DFT results

Task: estimate the GGA-PBE result for Ag$_{2}$NiSn (Fm-3m, No. 225).
Answer: volume 17 Å³ per atom

Task: estimate the r²SCAN result for Nb2CAs MAX phase (P63/mmc).
Answer: volume 14 Å³ per atom

Q: What does GGA-PBE give for Pb2ZrTiO6 (Pmm2)?
A: The volume is 14 Å³ per atom.

Task: estimate the rev-vdW-DF2 result for Ge$_{2}$Bi$_{2}$Te$_{5}$ (R3m, No. 160).
Answer: volume 32 Å³ per atom

Q: What does GGA-PBE give for Rb$_{2}$PtGe$_{2}$ (P-3m1, No. 164)?
A: The volume is 44 Å³ per atom.

Task: estimate the GGA-PBE result for Mg$_{2}$AuCu$_{3}$ (R-3m, No. 166) ((0001) biaxial strain, ε = +1.5%).
Answer: volume 16 Å³ per atom

Task: estimate the GGA-PBEsol result for ordered Hf$_{0.25}$Ti$_{0.75}$O$_{2}$ (Cm, No. 8).
Answer: volume 12 Å³ per atom

Q: What does PET-MAD-S 1.6 (machine-learned potential) give for ordered Ba$_{0.5}$Sr$_{0.5}$Mg$_{2}$Bi$_{2}$ (P-3m1, No. 164)?
A: The volume is 33 Å³ per atom.

Task: estimate the r²SCAN result for PbRu$_{2}$SnO$_{6}$ (P4/mmm, No. 123).
Answer: volume 12 Å³ per atom

Task: estimate the PBE+D4 result for chalcopyrite AgInSe$_{2}$ (I-42d, No. 122) (under 3 GPa).
Answer: volume 27 Å³ per atom
Experimentally, AgInSe2 (I-42d) at ambient pressure has a volume of 27.27 Å³/atom (diffraction).

Q: What does LDA give for B3 LiCl?
A: The volume is 19 Å³ per atom.
Experimentally, LiCl (Fm-3m) has a volume of 17.00 Å³/atom (diffraction).

Q: What does SCAN give for wurtzite CdSe?
A: The volume is 29 Å³ per atom.
In experiments on it, the volume is 28.05 Å³/atom (diffraction).

Q: What does Tersoff (force field) give for C$_{2}$Si$_{3}$ (Cm, No. 8) (-3.6% [100] uniaxial strain)?
A: The volume is 12 Å³ per atom.

Task: estimate the rev-vdW-DF2 result for MgCu$_{2}$O$_{3}$ (P4mm, No. 99).
Answer: volume 12 Å³ per atom
Experimentally, MgCu2O3 (Pmmn) has a volume of 9.94 Å³/atom (diffraction).

Q: What does GGA-PBE give for TiNiSi$_{2}$ (P4/mmm, No. 123) ((001) biaxial strain, ε = -1.5%)?
A: The volume is 13 Å³ per atom.

Q: What does GGA-PBEsol give for VZr$_{2}$TaSi$_{4}$ (Pmmm, No. 47)?
A: The volume is 16 Å³ per atom.